Within SevenNet-0 (machine-learned potential), Cu4PdSr (F-43m) is found to have a bulk modulus of 97 GPa.
Within DFT-PBEsol, HgMgSe2 (Pmc21) (+3.6% biaxial strain in the (001) plane, other dimensions held) (remark: without LO-TO splitting) is found to have a highest zone-center phonon frequency of 247 cm-1.
Within DFT-PBEsol, HfLu3Pd4 (Cm) is found to have a density of states within about 0.4 eV of the Fermi level of 0.574 states/eV per atom and an energy of mixing from LuPd and HfPd in the Cmcm structure of 10.90 meV/atom.
Cu2O (Pn-3m) (+0.75% uniaxial strain along [111]) was studied in DFT (r2SCAN), where its lattice constant a equals 4.246 Å, its density equals 6.207 g/cm³, its mean distance to the nearest neighbour equals 1.839 Å, its shortest distance from Cu to its first shell of neighbours equals 1.838 Å, its longest distance from Cu to its first shell of neighbours equals 1.840 Å and its mean transverse strain equals -0.358 %. As measured, unstrained Cu2O (cuprite, Pn-3m) has a density of 6.1 g/cm³ (specific gravity). As measured, unstrained Cu2O (cuprite, simple cubic, Pn-3m) has a = 4.268 Å (powder, 293 K, quoted earlier experiment).
Within rigid-ion Morse (force field), triclinic CaGe2O5 (+1% biaxial strain in the (100) plane) (remark: doubtful) is found to have an energy relative to the unstrained cell of 2.136 meV/atom and a mean in-plane stress, positive in tension of 2.862 GPa.
Within DFT (r2SCAN), Cd5STe4 (R3m) (+1.6% uniaxial strain along [1-100]) is found to have a lowest optical phonon at the zone centre (negative if imaginary) of 21.09 cm⁻¹.
Within SevenNet-0 (machine-learned potential), Mo4VRu (P4/mmm) is found to have an elastic constant C44 of 19.10 GPa, a Poisson's ratio (Hill average) of 0.450, a longitudinal speed of sound in a polycrystal of 5.389 km/s, a transverse speed of sound in a polycrystal of 1.621 km/s and an elastic Debye temperature of 222.1 K.
Within HSEsol, CoNb5 (P4/mmm) is found to have a calculated band gap of 0.00 eV.
Within PET-OMat-S (machine-learned potential), Ge3Pb3Si2 (Pmm2) is found to have a bulk modulus of 42 GPa.
CGe2Si5 (Pmm2) was studied in optB88-vdW, where its volume equals 18.8 Å³/atom.
Within DFT-PBEsol, Fe2LaPSi (I4mm) is found to have a density of states within about 0.2 eV of the Fermi level of 0.589 states/eV per atom, a shear modulus (Hill average) of 91.05 GPa, a Young's modulus (Hill average) of 221.8 GPa, an elastic constant C11 of 286.8 GPa, an elastic constant C12 of 99.32 GPa and an elastic constant C13 of 86.43 GPa.
Within DFT-PBEsol, In2MgN4Sn (I-42m) is found to have a mean electron effective mass of 0.05 m_e.
Sr2MgSe3 (P-3m1) was studied in DFT (r2SCAN), where its density equals 4.446 g/cm³, its mean distance to the nearest neighbour equals 2.969 Å, its lattice constant a equals 4.249 Å, its lattice constant c equals 10.43 Å and its mean distance from the Se site to its 6 nearest neighbours equals 3.011 Å.
Within DFT (LDA), YSc3Al4Pb4 (Cm) is found to have a calculated band gap of 0.00 eV.
TiRu2Si (Fm-3m) was studied in DFT-PBEsol, where its density of states within about 0.2 eV of the Fermi level equals 0.034 states/eV per atom, its shear modulus (Hill average) equals 142.1 GPa, its Young's modulus (Hill average) equals 362.4 GPa, its elastic constant C11 equals 492.4 GPa, its elastic constant C12 equals 156.1 GPa and its elastic constant C44 equals 127.0 GPa.
InScO3 (R3c) was studied in evGW0@PBEsol, where its calculated smallest direct gap equals 4.400 eV.
SSe2TeZn4 (Pm) was studied in DFT-PBEsol (remark: doubtful), where its static dielectric constant equals 10.4.
Within DFT (r2SCAN), wurtzite zinc oxide (P63mc) (-1.5% biaxial strain in the (10-10) plane) is found to have a volume of 11.7 Å³/atom. As measured, unstrained ZnO (P63mc) has a volume of 11.90 Å³/atom (298 K, diffraction).
Within DFT-PBEsol, AlB3P4 (Cm) (+1.6% biaxial strain in the (010) plane) is found to have a calculated smallest direct gap of 0.532 eV.
Mg2Be4S3Se3 (P3m1) was studied in DFT-PBEsol, where its elastic constant C13 equals 38.53 GPa, its elastic constant C33 equals 158.6 GPa, its elastic constant C44 equals 20.23 GPa, its Poisson's ratio (Hill average) equals 0.308, its longitudinal speed of sound in a polycrystal equals 5.966 km/s and its transverse speed of sound in a polycrystal equals 3.145 km/s.
Within hybrid DFT (HSE06), Pt3Sn2Pb (R32) is found to have a density of states within about 0.4 eV of the Fermi level of 0.330 states/eV per atom.
YRhPb (P4/nmm) was studied in HSE03, where its volume equals 23.1 Å³/atom.
M'-type yttrium tantalate was studied in DFT (r2SCAN), where its volume equals 12.3 Å³/atom. When it is measured, the volume is 12.25 Å³/atom (diffraction).
Within MACE-MPA-0+D3(BJ) (machine-learned potential), GeO8Sc4 (C2/m) is found to have a shear modulus (Hill average) of 51.57 GPa, a Young's modulus (Hill average) of 135.1 GPa, a highest zone-centre vibration of the computed cell of 682.6 cm⁻¹, a Poisson's ratio (Hill average) of 0.310, a longitudinal speed of sound in a polycrystal of 6.796 km/s and a transverse speed of sound in a polycrystal of 3.567 km/s.